Calculated properties

| compound | space group | case | method | calculated band gap [eV] | experiment |
|---|---|---|---|---|---|
| C1 Pb4 Si7 | Pm | using the Sn₄Si₇C cell parameters | PBEsol | 0.0 | - |
| HfCo2Sn | P42/mmc | spins alternating (110) planes | r²SCAN | 0.0 | - |
| Xe | Im-3m | - | GW (G0W0@PBEsol) | 9.5 | Xe (solid, Fm-3m): band gap = 9.28 eV (exciton absorption spectrum) |
| Br6 Cs2 Hg1 Pd1 | I4/mmm | - | LDA | 1.3 | - |
| Se3 Te1 W1 Zr1 | P-3m1 | using the WMoSe₃Te cell parameters | rev-vdW-DF2 | 0.0 | - |
| Sr3Bi2S6 | R-3m | - | LDA | 1.1 | - |
| Sr2BiNbO6 | C2/m | - | r²SCAN0 | 4.0 | - |
| KAlTe2 | P42/m | -3% biaxial strain in the (001) plane | PBEsol | 1.7 | - |
| Gadox (Gd₂O₂S) | - | ε_biax = +0.75% in the (11-20) plane | r²SCAN | 2.9 | unstrained Gd2O2S (P-3m1): optical gap = 4.6 eV (roughly, at an unstated temperature) |
| NaCl-type CdTe | - | +0.8% strain applied along the [001] axis | HSE06 | 0.0 | unstrained CdTe (F-43m): band gap = 1.45 eV (298 K) |
| hexagonal C40 TiSi₂ | - | - | r²SCAN+SOC | 0.0 | TiSi2 (Fddd): band gap = 0 eV (a metal, no gap) |
| Mo3 Se4 Te2 | P3m1 | under an applied pressure of 3 GPa | HSE06+D3 | 0.8 | - |
| Ag2 Al1 | Immm | - | r²SCAN | 0.0 | - |
| Pb4 S3 Se3 Sn2 | Cm | ε_biax = -1% in the (100) plane | r²SCANh+SOC | 0.4 | - |
| Cs2 I6 Rb1 Tl3 | C2/m | - | MS2 | 3.4 | - |
| Cd1 Hg2 S2 Se1 | Cmc2₁ | - | LDA | 0.0 | - |